Calculated properties

cubic CoNiSi (No. 216) / DFT (PBEsol) / ρ: 6.539 g/cm³ / mean distance to the closest neighbouring atom: 2.291 angstrom / a-axis lattice constant: 5.290 angstrom / ⟨d_NN⟩ (Co site, 4-fold coordination): 2.291 angstrom
orthorhombic Au3Ag3Sn2 (No. 25) / DFT (PBEsol) / ρ: 13.06 g/cm³ / mean distance to the closest neighbouring atom: 2.921 angstrom / a-axis lattice constant: 4.793 angstrom / b lattice parameter: 5.922 angstrom / lattice parameter c: 5.161 angstrom / ⟨d_NN⟩ (Au site, 12-fold coordination): 2.958 angstrom
monoclinic sodium bisulfide (No. 11) / DFT (PBEsol) / ρ: 1.881 g/cm³ / mean distance to the closest neighbouring atom: 1.772 angstrom / a-axis lattice constant: 3.803 angstrom / b lattice parameter: 4.504 angstrom / lattice parameter c: 5.857 angstrom / conventional unit-cell parameter β: 99.44 °; vs experiment: a = 3.916, b = 4.454, c = 5.938 Å (4 K, neutron powder diffraction, on the paper's own axes); NaHS (R-3m): density 1.79 g/cm³ (given as specific gravity)
tetragonal GeZrSi2O8 (No. 119) / DFT (PBEsol) / ρ: 4.712 g/cm³ / mean distance to the closest neighbouring atom: 1.702 angstrom / a-axis lattice constant: 6.394 angstrom / lattice parameter c: 6.000 angstrom / ⟨d_NN⟩ (Ge site, 8-fold coordination): 2.111 angstrom
cubic Pd2SbHg (No. 225) / DFT-LDA / ρ: 12.80 g/cm³ / mean distance to the closest neighbouring atom: 2.825 angstrom / a-axis lattice constant: 6.525 angstrom / ⟨d_NN⟩ (Sb site, 8-fold coordination): 2.825 angstrom
vacancy-ordered double perovskite rubidium hexaiodoplatinate(IV), (001) in-plane biaxial strain of +1.5% / r2SCAN meta-GGA / ρ: 5.026 g/cm³ / mean distance to the closest neighbouring atom: 2.990 angstrom / shortest bond length from Rb to its first coordination sphere: 4.022 angstrom / longest Rb bond length in the first coordination shell: 4.084 angstrom / relative change in the (001) interplanar spacing: -1.750 %
KLaZr2O6 (Amm2) / DFT (PBEsol) / ρ: 5.401 g/cm³ / mean distance to the closest neighbouring atom: 2.180 angstrom / a-axis lattice constant: 8.306 angstrom / b lattice parameter: 5.790 angstrom / lattice parameter c: 5.836 angstrom / ⟨d_NN⟩ (Zr site, 6-fold coordination): 2.079 angstrom
trigonal CdZnSe2 (No. 156) / DFT (PBEsol) / ρ: 5.522 g/cm³ / mean distance to the closest neighbouring atom: 2.494 angstrom / a-axis lattice constant: 4.129 angstrom / lattice parameter c: 6.839 angstrom / ⟨d_NN⟩ (Se site, 4-fold coordination): 2.543 angstrom
gallium monoarsenide, (110) in-plane biaxial strain of -0.75% / DFT (PBE) / ρ: 5.117 g/cm³ / mean distance to the closest neighbouring atom: 2.475 angstrom / shortest bond length from As to its first coordination sphere: 2.475 angstrom / longest As bond length in the first coordination shell: 2.484 angstrom / relative change in the (110) interplanar spacing: 0.394 %; vs experiment: unstrained GaAs (cubic, F-43m): density 5.32 g/cm³ (298 K)
orthorhombic Sr2ZrTiO6 (No. 25) / DFT (PBE) / ρ: 5.080 g/cm³ / mean distance to the closest neighbouring atom: 2.135 angstrom / a-axis lattice constant: 4.077 angstrom / b lattice parameter: 5.728 angstrom / lattice parameter c: 5.743 angstrom / Sr-site bond distance averaged over the first neighbor shell: 2.775 angstrom
tetragonal NaAg2PS4 (No. 121) / DFT (PBEsol) / ρ: 3.800 g/cm³ / mean distance to the closest neighbouring atom: 2.268 angstrom / a-axis lattice constant: 6.084 angstrom / lattice parameter c: 9.395 angstrom / ⟨d_NN⟩ (Na site, 8-fold coordination): 3.342 angstrom
WZrS3Se (P3m1) / rev-vdW-DF2 / ρ: 5.992 g/cm³ / mean distance to the closest neighbouring atom: 2.516 angstrom / a-axis lattice constant: 3.472 angstrom / lattice parameter c: 11.95 angstrom / ⟨d_NN⟩ (Zr site, 6-fold coordination): 2.535 angstrom
fluorite-type strontium dichloride (No. 225), (001) in-plane biaxial strain of -1% / DFT (PBEsol) / ρ: 3.242 g/cm³ / mean distance to the closest neighbouring atom: 2.976 angstrom / shortest bond length from Sr to its first coordination sphere: 2.976 angstrom / longest Sr bond length in the first coordination shell: 2.976 angstrom / relative change in the (001) interplanar spacing: 0.579 %; vs experiment: unstrained SrCl2 (fluorite, Fm-3m): density 3.052 g/cm³ (300 K, X-ray)
zinc-blende SiGe (F-43m), -1.6% biaxial strain in the (001) plane / DFT (PBEsol) / ρ: 4.018 g/cm³ / mean distance to the closest neighbouring atom: 2.383 angstrom / shortest bond length from Ge to its first coordination sphere: 2.383 angstrom / longest Ge bond length in the first coordination shell: 2.383 angstrom / relative change in the (001) interplanar spacing: 1.206 %
HfNb3N4 (Pmm2) / r2SCAN meta-GGA / ρ: 9.815 g/cm³ / mean distance to the closest neighbouring atom: 2.211 angstrom
cubic caesium hexafluoroaluminate, +0.5% strain applied along the [110] axis / DFT (PBEsol) / ρ: 4.572 g/cm³ / mean distance to the closest neighbouring atom: 2.212 angstrom / shortest bond length from Cs to its first coordination sphere: 2.782 angstrom / longest Cs bond length in the first coordination shell: 3.312 angstrom / mean strain normal to the load axis: -0.217 %